First-principles data

Calculations on Ge<sub>2</sub>SbScTe<sub>5</sub> in P3m1, #156 with rev-vdW-DF2 yield a hole conductivity effective mass (directional harmonic mean) of 0.121 m₀.
With r²SCAN, we obtain for In2GaAl3P6 in P-4m2 (-2% biaxial strain in the (110) plane) a cell volume per atom of 21.6 Å³/atom.
With PBE, we obtain for Mn3CuZn4 in Im-3m (-2% biaxial strain in the (111) plane) (remark: doubtful) a perpendicular strain ε<sub>⊥</sub> along the (111) normal of 0.591 %.
As measured, unstrained SrZn2Sb2 (P-3m1) has a volume of 27.06 Å³/atom (diffraction). With SevenNet-l3i5 (machine-learned potential), we obtain for SrZn<sub>2</sub>Sb<sub>2</sub> in P-3m1, #164 ([11-20] axis strained uniaxially by +3%) a cell volume per atom of 28.2 Å³/atom.
Experimentally, unstrained Fe0.75Co0.25 (alloy, Im-3m) has a saturation moment per atom of 2.45 μB (magnetization). Calculations on Fe<sub>3</sub>Co in Cmmm, #65 ([010] axis strained uniaxially by +1.5%) with LDA yield a magnetic moment per atom of 2.30 Bohr magnetons per atom.
Experiment gives AgI (F-43m) a band gap of 2.85 eV (γ). With GW (G0W0@PBE), we obtain for zinc-blende silver iodide a computed minimum vertical band gap of 2.362 eV.
Calculations on 6H-SiC in P63mc (started as P63mc (form 2)) with PBEsol yield an energy relative to the P63mc (form 1) phase of -0.28 meV per atom.
As measured, LiNbO3 (R3c) has a band gap of 4.0 eV (approximate value). Calculations on paraelectric lithium niobate with PBE0@PBE yield a computed band-gap energy of 5.21 eV.
With PBE0@PBE, we obtain for ordered Ge<sub>0.1875</sub>Si<sub>0.8125</sub> in Cm, #8 a computed minimum vertical band gap of 1.787 eV.
Calculations on AlBP2 in Pm (+1% uniaxial strain along [001]) with mBJ yield a computed minimum vertical band gap of 1.350 eV.
Calculations on BiSbTe3 in Cm with PET-OMAD-S+D3(BJ) (machine-learned potential) yield an energy relative to the ordered P2/m structure of 0.053 meV per atom.
With GFN1-xTB (tight binding), we obtain for ordered In<sub>0.5</sub>Ga<sub>0.5</sub>N in Cm, #8 ([001] axis strained uniaxially by -1%) a cell volume per atom of 14.9 Å³/atom.
With GW (G0W0@PBE), we obtain for GeSi<sub>5</sub> in P3m1, #156 a computed band-gap energy of 1.03 eV.
Calculations on Hf2Ti3Mo3N8 in Pm (at 15 GPa) with SevenNet-l3i5 (machine-learned potential) yield a cell volume per atom of 10.0 Å³/atom.
With r²SCAN, we obtain for Mg<sub>2</sub>Cu in P6<sub>2</sub>22, #180 ([1-100] axis strained uniaxially by -1%) a lattice parameter a of 5.186 Å, a lattice parameter c of 13.52 Å, a ρ<sub>calc</sub> of 3.526 g/cc, a mean nearest-neighbour distance of 2.667 Å, a shortest Cu nearest-neighbour distance of 2.593 Å and a maximum first-shell bond length around copper of 2.721 Å.
With PBE, we obtain for PbSrHfTiO<sub>6</sub> in F-43m, #216 a ρ<sub>calc</sub> of 7.724 g/cc, a mean nearest-neighbour distance of 2.162 Å, a lattice parameter a of 8.096 Å and an average distance from the Pb site to its 12 nearest neighbors of 2.863 Å.